Experiment gives VS2 (P-3m1) at ambient pressure a = 3.231, c = 5.709 Å (powder, 5 K, synchrotron X-ray diffraction). At the r2SCAN+D3(BJ) level, 1T-VS2 (P = 3 GPa) shows a lattice parameter a of 3.147 Å, a cell parameter along the c axis of 5.565 Å, a crystallographic density Dx of 4.003 g/cm3, an average distance from each atom to its closest neighbor of 2.322 Å, a shortest S–X distance (X in the first shell) of 2.322 Å and a d_max from S to its first coordination shell of 2.322 Å.
At the HSE06+D3 level, C26H18Se2 [P-1] (at 2 GPa) (remark: doubtful) shows a me* of 6.42 m_0.